crystal	space group	case	theory	remark	result	experimental value
α-NaS	P-62m	-	DFT (PBEsol)	-	calculated band gap 0.78 eV	-
MgAg3	-	(111) film, about 7 Å thick, with Cd for the outermost Mg	DFT (PBEsol)	doubtful	density of states within about 0.2 eV of the Fermi level 0.359 states/eV per atom	-
2H epsilon-gallium selenide	-	two-dimensional structure, number of layers: 1	PBE+D3(BJ)	-	formation energy -0.51 eV/atom	-
FeCr2O4	Fd-3m	-	DFT (PBEsol)	-	largest spin moment on one atom 3.014 μB	-
Ba2ZrSnO6	P4/mmm	-	r2SCAN meta-GGA	-	lattice constant a 4.182 Å; lattice constant c 8.302 Å; density 6.639 g/cm³; mean distance to the nearest neighbour 2.246 Å; mean distance from Zr to its 6 nearest neighbours 2.094 Å	-
ordered Ga0.25Al0.75N	Pm	substitutional Zn impurity at the Al site (site 2 of 6), 1/12 substitution	DFT (PBEsol)	-	calculated widest gap near the Fermi level 3.166 eV; calculated gap between filled and empty levels 0.000 eV	Ga0.25Al0.75N (alloy, P63mc): band gap = 5.2 eV (film, doped, 295 K, photoluminescence)
(100)-oriented RuNi7Si4 surface	C2/m	5.1 Å thick	DFT (PBE)	-	density of states within about 0.2 eV of the Fermi level 0.951 states/eV per atom	-
ilmenite-type lithium niobate	-	substitutional Pb impurity at the Li site, 1/8 substitution	DFT (PBEsol)	-	net spin moment of the cell 1 μB; largest spin moment on one atom 0.457 μB	-